First-principles data

Formula; Space group; System; expt.; Functional; Remark; Result
Rb2BaThSe4; P2/m; -; -; HSE06 hybrid DFT; -; calculated energy band gap 2.76 eV
Pd4PtAg4; I4/mmm; ε_[001] = +1%, uniaxial; -; EAM (force field); -; cell volume per atom 15.6 Å³/atom
Rb5AuO2Te; P4/mmm; -; -; SevenNet-l3i5 (machine-learned potential); -; lowest zone-centre optic mode frequency (negative when imaginary) 34.24 cm^-1
Ba2Zn3Si; P-6m2; -; -; HISS+SOC; -; cell volume per atom 28.3 Å³/atom
Zn3Ga2Se6; R3; -; -; DD-r2SCANH; -; calculated energy band gap 2.62 eV
Ti4Ta4SiGe3; Amm2; -; -; r2SCAN-L; -; cell volume per atom 17.0 Å³/atom
zinc bromide; P42/nmc; -; ZnBr2 (I41/acd): volume = 29.42 Å³/atom (diffraction); rVV10; -; cell volume per atom 28.7 Å³/atom
HfTaNbRu3; P4mm; -; -; GGA-PBEsol; -; formation energy per atom -0.40 eV atom⁻¹
zinc selenide; P63mc; -; ZnSe (zinc blende, F-43m): highest zone-centre phonon = 205 cm⁻¹ (powder, 300 K, Raman scattering); r2SCAN meta-GGA; without LO-TO splitting; highest phonon wavenumber at q = 0 (without LO–TO splitting) 247 cm^-1
TiVTa2O8; Imm2; -; -; GGA-PBEsol; -; "N(E) within ~0.4 eV of EF 0.394 states/eV per atom; electron spin polarization in an energy window around EF 69.10 %; GH 101.6 GPa; aggregate Young's modulus Y (VRH) 265.2 GPa; highest phonon frequency at q = 0 for the cell used in the calculation 774.7 cm^-1; highest spin magnetic moment among all atomic sites 1.706 μB"
Sc2OSeF2; R-3m; on the lattice of Lu2OSeF2; -; HSE06 hybrid DFT; -; calculated smallest direct gap 2.676 eV
NaPS2; C2/c; -; -; GGA-PBEsol; -; average nearest-neighbor distance at the 2-coordinate P site 2.132 angstrom